Ga₂ZnCuZr₄ [No. 166]
functional: PET-OMat-S (machine-learned potential)
remark: without LO-TO splitting
highest optical phonon frequency at Γ: 204 cm^-1

rock-salt InAs [No. 225], at 2 GPa
functional: MS1
atomic volume: 22 Å^3/atom
expt.: InAs (F-43m) at ambient pressure: volume = 27.79 Å³/atom (diffraction)

PtGe [No. 194]
functional: GGA-PBEsol
atomic volume: 17 Å^3/atom
expt.: PtGe (Pnma): volume = 16.14 Å³/atom (diffraction)

Cu₄AgCo₃ [No. 25]
functional: GGA-PBEsol
density: 9.557 g/cm³
average nearest-neighbor distance: 2.444 Å
lattice parameter a: 2.553 Å
unit-cell parameter b: 7.171 Å
unit cell dimension c: 5.115 Å
avg. NN distance at the Co site (12 neighbors): 2.528 Å

TiGe [No. 194]
functional: DFT-LDA
atomic volume: 20 Å^3/atom

Al5PtPd2 [I4/mmm], on the lattice of Al5PtNi2
functional: GGA-PBEsol
density of states within about 0.2 eV of the Fermi energy: 0.201 states/eV per atom
Voigt–Reuss–Hill shear modulus: 88.38 GPa
VRH Young's modulus: 234.6 GPa
c11: 325.4 GPa
c12: 173.1 GPa
c13: 189.6 GPa

BeCd₄STe₄ [No. 160]
functional: GW (G0W0@r2SCAN)
calculated E_g: 1.4 eV

WC-type ZrSe
functional: HSE
density of states within about 0.2 eV of the Fermi energy: 0.067 states/eV per atom

Mn3Ge [P63/mmc]
functional: r²SCAN
density of states within about 0.2 eV of the Fermi energy: 0.568 states/eV per atom
degree of spin polarisation around E_F: -9.88 %
highest spin magnetic moment among all atomic sites: 3.276 μB
expt.: ordered moment = 2 μB (hexagonal, for Mn, neutron diffraction)

Pb4MnSe2Te3 [I4mm]
functional: HSE
remark: not the ground state
magnetic moment per atom: 0.5 μB/atom

SrCl₂ [No. 164]
functional: DFT-LDA
formation energy per atom: -2.6 eV per atom
expt.: SrCl2 (cubic, Fm-3m): formation enthalpy = -828.9 kJ/mol (298 K)

SrCuSi2 [Cmcm]
functional: HSE
formation energy per atom: -0.3 eV per atom

Al₅VTi₆ [No. 10]
functional: MACE-MPA-0 (machine-learned potential)
formation energy per atom: -0.3 eV per atom

InAu₄Ba₂Si₃ [No. 115]
functional: PET-OMat-S (machine-learned potential)
remark: without LO-TO splitting
highest optical phonon frequency at Γ: 258 cm^-1

Cd₂ZnBe₂SSe₄ [No. 9], P1 ordering, 58% unlike pairs
functional: HSE
formation energy per atom: -0.8 eV per atom

NiCrHf₂ [No. 123]
functional: GGA-PBEsol
bulk modulus K: 154 GPa